r2SCAN meta-GGA gives NbN (Fm-3m) a formation energy from the elements of -1.1 eV/atom. As measured, NbN (phase not stated) has a formation enthalpy of -56.2 kcal/mol (298 K).
DFT (PBE) gives ordered Mg0.625Hg0.375 (#193) (remark: doubtful) a DOS within ~0.4 eV of EF of 0.315 states/eV per atom.
DFT-LDA gives Mn2Te3 (#167) a DOS within ~0.2 eV of EF of 0.840 states/eV per atom and a largest local magnetic moment (spin contribution) of 2.417 μ_B.
DFT (PBE) gives NdNi9Au2 (R-3m) a formation energy from the elements of -0.1 eV/atom.
DFT (PBE) gives Zr2Ge2TeO (#99) (at a pressure of 7.5 GPa) a V/N of 18 Å^3/atom.
r2SCAN meta-GGA gives LiMnF3 (#148) (remark: not the ground state) a calculated band gap Eg of 3.6 eV.
DFT-LDA predicts that SrAl2TiO6 (#123) (remark: doubtful: it includes the strain energy of another functional's geometry) has a formation energy from the elements of -3.1 eV/atom.
PET-OMat-S (machine-learned potential) gives Mn6GaCuN2 (#225) a bulk modulus of 131 GPa.
DFT-LDA predicts that Zr2InN2 (#139) (at a pressure of 2 GPa) has a V/N of 15 Å^3/atom.
revPBE predicts that ordered Ga1.5Al0.5O3 (#8) (remark: doubtful: it includes the strain energy of another functional's geometry) has a formation energy from the elements of -1.9 eV/atom.
PET-OMat-S (machine-learned potential) gives Ru2CoNiSi8 (#8) a polycrystalline shear modulus in the Voigt-Reuss-Hill approximation of 55.41 GPa, a VRH Young's modulus of 149.1 GPa, a VRH Poisson's ratio of 0.345, a longitudinal acoustic velocity (polycrystalline average) of 6.577 km/s, an aggregate shear-wave velocity VS of 3.195 km/s and a Debye characteristic temperature from elastic data of 444.8 K.
r2SCAN meta-GGA gives ZnGeO3 ilmenite a second-order elastic constant C33 of 282.3 GPa and a second-order elastic constant C44 of 30.45 GPa.
LDA (VWN) predicts that hcp Ag (P63/mmc) (-3% biaxial strain in the (0001) plane, other dimensions held) has a calculated band gap Eg of 0.0 eV. Measurements on unstrained Ag (Fm-3m) find a band gap of 0 eV (a metal, no gap).
DFT-LDA gives In2S3 (#166) a second-order elastic constant C44 of 19.28 GPa and a VRH Poisson's ratio of 0.262.
SevenNet-0 (machine-learned potential) gives AlB3N2As2 (P3m1) a min. optical phonon freq. at Γ (imag. as negative) of 81.49 1/cm.
DFT (PBE) gives ZnAl2P2I2 (#5) (biaxial ε∥ = -2%, (001) plane) a unit-cell parameter a of 7.861 angstrom, a b lattice parameter of 11.36 angstrom, a c-axis length of 5.813 angstrom, a crystallographic density Dx of 3.707 g cm⁻³, an average nearest-neighbor distance of 2.420 angstrom and a shortest P–neighbor distance in the first coordination shell of 2.289 angstrom.
PBEsol+D3(BJ) gives LiInS2 (#156) a CBM effective mass of 0.17 m₀.
PBE+D4 gives GaSb ((110) in-plane biaxial strain of +2.4%, no out-of-plane cell relaxation) (remark: doubtful: the pseudopotential, basis or grid may have caused an error; without LO-TO splitting) a highest Γ-point phonon frequency of 217 1/cm. Measurements on unstrained GaSb (zinc blende, F-43m) find a highest zone-centre phonon of 225.6 cm⁻¹ (Raman scattering).
r2SCAN meta-GGA predicts that β′-AgZn (+2% uniaxial deformation along [111]) has a V/N of 16 Å^3/atom. When unstrained AgZn (Pm-3m) is measured, the volume is 15.72 Å³/atom (diffraction).
DFT (PBEsol) predicts that RhCu (#187) ((0001) in-plane biaxial strain of +2%, no out-of-plane cell relaxation) has a calculated band gap Eg of 0.0 eV.
DFT (PBEsol) gives ferroelectric LiTaO3 (#161) a calculated band gap Eg of 3.8 eV. Measurements on it find a band gap of 4.64 eV (optical absorption edge).
DFT-LDA predicts that rock-salt SnSb (+2% uniaxial deformation along [111]) has an energy difference ΔE with respect to the unstrained lattice of 1.382 meV atom⁻¹ and a uniaxial stress σ (positive in tension) of 0.799 GPa.
r2SCAN meta-GGA predicts that ZrW2TiSi4 (#25) (at a pressure of 4 GPa) has a DOS within ~0.2 eV of EF of 0.380 states/eV per atom.
DFT (PBEsol) gives Cd2HgZn3Te6 (#156) (ordered, space group P3m1, 10% unlike pairs) a crystallographic density Dx of 6.163 g cm⁻³, an average nearest-neighbor distance of 2.700 angstrom, a unit-cell parameter a of 4.431 angstrom and a c-axis length of 43.96 angstrom.
DFT-LDA predicts that a two-dimensional crystal of ordered Hf0.8Zr0.2S2 (in-plane uniaxial ε = +3%, ⊥ shortest lattice translation) has a unit-cell parameter a of 3.557 angstrom, a b lattice parameter of 31.85 angstrom, an average nearest-neighbor distance of 2.516 angstrom, a geometric thickness (center to center of the outermost atoms) of 2.847 angstrom, a shortest Zr–neighbor distance in the first coordination shell of 2.527 angstrom and a longest Zr bond length in the first coordination shell of 2.559 angstrom.
DFT (PBEsol) gives FePt2Ni (#65) (biaxial ε∥ = -1%, (001) plane) a unit-cell parameter a of 5.347 angstrom, a b lattice parameter of 7.104 angstrom, a c-axis length of 2.721 angstrom, a crystallographic density Dx of 16.21 g cm⁻³, an average nearest-neighbor distance of 2.606 angstrom and a shortest Fe–neighbor distance in the first coordination shell of 2.606 angstrom. In the lab, unstrained FePt2Ni (ferronickelplatinum, P4/mmm) shows a density of 15.39 g/cm³ (calculated from X-ray cell).
HSE06 hybrid DFT gives InS (#194) a calculated Eg^dir of 1.500 eV. Experiment gives InS (β, orthorhombic) a smallest direct gap of 2.58 eV.
DFT-LDA predicts that a two-dimensional crystal of Ga3TeSeS (under an in-plane biaxial strain of +3%) has a calculated Eg^dir of 1.478 eV.
HSE06@PBE predicts that a two-dimensional crystal of HgPSeS2 (in the HgSbSeS2 lattice) has a calculated band gap Eg of 2.7 eV.
DFT (PBEsol) gives Co3NiCu (#160) (-0.8% uniaxial deformation along [0001]) a DOS within ~0.2 eV of EF of 0.901 states/eV per atom, a spin polarization near the Fermi level of -65.43 %, a largest local magnetic moment (spin contribution) of 1.701 μ_B and an energy difference ΔE with respect to the unstrained lattice of 1.006 meV atom⁻¹.
DFT (PBEsol) predicts that BaPdAgIn2 (#107) has a DOS within ~0.2 eV of EF of 0.591 states/eV per atom.
DFT (PBE) gives RuCuAg (#107) ((110) in-plane biaxial strain of +1.5%, no out-of-plane cell relaxation) a DOS within ~0.2 eV of EF of 0.923 states/eV per atom and a Fermi-surface average of vF of 3.846 10⁵ m/s.